Calculated properties

PBEsol predicts that SrRu2As2 (space group I4/mmm) has a unit cell dimension a of 4.170 Å, a length of lattice vector c of 10.99 Å, a density of 7.638 g/cm3, an average nearest-neighbor distance ⟨dNN⟩ of 2.596 Å and a minimum interatomic distance of 2.414 Å. Experimentally, it has a = 4.171, c = 11.184 Å (ThCr2Si2-type tetragonal, powder XRD).
PBE gives selenium substituting for arsenic (Se_As) in CuAu-type As₂GaIn (1-in-16 replacement) a unit cell dimension a of 4.234 Å, a length of lattice vector c of 6.010 Å, an average nearest-neighbor distance at the 4-coordinate dopant site of 2.699 Å and a volumetric strain based on volume per atom of 1.148 %.
r²SCAN gives Zn substituting for Ga in zinc-blende GaSb (space group F-43m) (1 in 16) a unit cell dimension a of 6.122 Å, an average nearest-neighbor distance at the 4-coordinate dopant site of 2.616 Å and a volumetric strain based on volume per atom of -0.386 %.
PBE+D3(BJ) gives BiSb₃SeTe₅ (space group Cm, No. 8) a unit cell dimension a of 7.382 Å, a length of lattice vector b of 4.262 Å and a length of lattice vector c of 19.91 Å.
PBEsol predicts that In substituting for Zr (8-fold site) in Zr3GeO8 (space group I-42m) (1 in 6) has a unit cell dimension a of 5.027 Å, a length of lattice vector c of 10.48 Å, an average nearest-neighbor distance at the 8-coordinate dopant site of 2.264 Å and a volumetric strain based on volume per atom of 1.426 %.
PBEsol gives zinc substituting for indium (Zn_In) in a sheet of indium monotelluride (1-in-18 replacement) a unit cell dimension a of 4.296 Å, an out-of-plane distance between the outermost atoms of 5.589 Å, an average nearest-neighbor distance at the 4-coordinate dopant site of 2.631 Å and a change in the in-plane area per atom of 0.300 %.
PBE gives a (100)-oriented film of Co₅Fe₂ (≈8-Å-thick layer, film plane {310} in the underlying cubic frame) a unit cell dimension a of 3.532 Å, a length of lattice vector b of 5.638 Å, an average nearest-neighbor distance ⟨dNN⟩ of 2.417 Å and an out-of-plane distance between the outermost atoms of 6.940 Å.
r2SCAN+D3(BJ) predicts that hafnium silicon telluride (space group P4/nmm, No. 129) has a unit cell dimension a of 3.636 Å and a length of lattice vector c of 9.930 Å. Measurements on it find a = 3.67, c = 9.73 Å (diffraction).
PBEsol predicts that a (110)-oriented film of AlMgSc₂ (with a thickness of about 7 Å) has a unit cell dimension a of 4.856 Å, a length of lattice vector b of 6.868 Å, an average nearest-neighbor distance ⟨dNN⟩ of 2.927 Å and an out-of-plane distance between the outermost atoms of 5.450 Å.
PBE gives antimony substituting for tin (Sb_Sn) in cubic perovskite barium tin oxide (1-in-8 replacement) a unit cell dimension a of 4.195 Å, an average nearest-neighbor distance at the 6-coordinate dopant site of 2.045 Å and a volumetric strain based on volume per atom of 1.143 %.
PBEsol predicts that As substituting for Te in HgTe (space group P3m1) (1 in 18) has a unit cell dimension a of 4.581 Å, a length of lattice vector c of 7.550 Å, an average nearest-neighbor distance at the 4-coordinate dopant site of 2.574 Å and a volumetric strain based on volume per atom of -1.460 %.
PBEsol predicts that arsenic substituting for tin (As_Sn) in AuCu3-type lanthanum tristannide (1-in-24 replacement) has a unit cell dimension a of 4.723 Å, an average nearest-neighbor distance at the 12-coordinate dopant site of 3.304 Å and a volumetric strain based on volume per atom of -0.870 %.
PBEsol gives Heusler Co₂SnZr a unit cell dimension a of 6.202 Å, a density of 9.126 g/cm3, an average nearest-neighbor distance ⟨dNN⟩ of 2.686 Å and a minimum interatomic distance of 2.686 Å. Experimentally, it has a = 6.249 Å (298 K) and a density of 8.99 g/cm³ (AlCu2Mn type, X-ray density).
PBE gives NaBiF2Br2 (space group P4mm) (under +2% of biaxial strain in the (001) plane) a unit cell dimension a of 4.184 Å and a length of lattice vector c of 7.016 Å.
PBEsol gives AsCd₂PSr (space group P4mm, No. 99) a unit cell dimension a of 4.369 Å and a length of lattice vector c of 7.082 Å.
PBE predicts that niobium substituting for tantalum (Nb_Ta) in C₃Ta₂V (space group I4/mmm, No. 139) (dopant: Nb, 25%) has a unit cell dimension a of 3.110 Å, a length of lattice vector c of 13.21 Å, an average nearest-neighbor distance at the 6-coordinate dopant site of 2.209 Å and a volumetric strain based on volume per atom of -0.026 %.